Calculated properties

We ran DFT (PBE) on half-Heusler LiInSn(110) (7.1 Å film) (remark: doubtful: it includes the strain energy of another functional's geometry) and found that its surface energy per unit area is 0.50 J m-2.
We ran DFT (PBE) on ordered Zr0.5Ti0.5Si(010) (P21/m, no. 11) (3.7 Å film) (remark: doubtful: it includes the strain energy of another functional's geometry) and found that its surface energy per unit area is 1.85 J m-2.
We ran DFT (PBE) on the (11-20) surface of RuIr (P-6m2) (9.6 Å film) and found that its average distance from each atom to its closest neighbor is 2.609 Å, its film thickness t from the outermost nuclear positions is 7.940 Å and its separation of the closest pair of atoms is 2.586 Å.
When the neutral N vacancy (VN) (site 2 of 3) in Zr6CN5 (P-3m1, no. 164) (36-atom cell, from the pure elements) is calculated with PET-MAD-S 1.6 (machine-learned potential), the E_form is 3.01 eV.
When substitutional B on the C site (BC) in LiC (Immm, no. 71) (1 in 16) is calculated with r2SCAN meta-GGA, the a-axis lattice constant is 3.615 Å, the lattice parameter b is 4.836 Å, the c is 5.379 Å, the average distance from the dopant site to its nearest neighbor is 1.364 Å and the volumetric strain based on volume per atom is 1.212 %.
We ran r2SCAN+rVV10 on the neutral Rb vacancy (VRb) in RbMnSb (P4/nmm, no. 129) (under -1.5% of biaxial strain in the (001) plane (on the ordered crystal's own axes), 24-atom cell) and found that its calculated widest gap in the density of states around E_F is 0.976 eV and its calculated E_gap (HOMO-LUMO) is 0.000 eV.
When Li3Pb (Fm-3m, no. 225) is calculated with r2SCAN meta-GGA, the a-axis lattice constant is 6.645 Å. Measurements on Li3Pb (Fm-3m) find a = 6.687 Å (295 K, X-ray diffraction).
We ran DFT (PBE) on a neutral Zr antisite on the Hf site (ZrHf) in ordered Hf0.25Zr0.75N (R-3m, no. 166) (32-atom cell) and found that its density of electronic states g(E) within roughly 0.4 eV on either side of the Fermi level is 0.307 states/eV per atom.
When Zr8C3N5 (Cm) is calculated with PET-OMat-S (machine-learned potential), the polycrystalline shear modulus in the Voigt-Reuss-Hill approximation is 147.2 GPa and the Young's modulus E in the Hill approximation is 363.9 GPa.
We ran PBE0@PBE on a free-standing 2D crystal of tetragonal plumbous oxide (3 layers) and found that its EA is 2.05 eV.
When substitutional N on the O site (NO) in CsOs2O6 (I41/amd, no. 141) (1 in 24) is calculated with r2SCAN+D3(BJ), the density of electronic states g(E) within roughly 0.4 eV on either side of the Fermi level is 0.505 states/eV per atom.
We ran AM05 on the (11-20) surface of ilmenite CdSnO3 (R-3) (11.0 Å film) and found that its EA is 5.62 eV.
When the (110) surface of NiCu (Pm-3m) (10.0 Å film) is calculated with DFT (PBE), the net magnetization is 0.14 μ_B/atom.
We ran DFT-LDA on the (100) face of zinc metasilicate (ZnSiO3) (C2/m, no. 12) (11.8 Å film) and found that its calculated E_gap is 1.59 eV.
When Sn2Ge3SeTe4(010) (Cm, no. 8) (4.2 Å film) is calculated with DFT (PBEsol), the average distance from each atom to its closest neighbor is 2.749 Å.
When Cs4SnPb3F12 (Im-3m, no. 229) is calculated with DFT (PBE) (remark: doubtful: it includes the strain energy of another functional's geometry), the ΔH_mix relative to CsPbF3 (Pm-3m) and CsSnF3 (Pm-3m) is 0.527 meV atom⁻¹.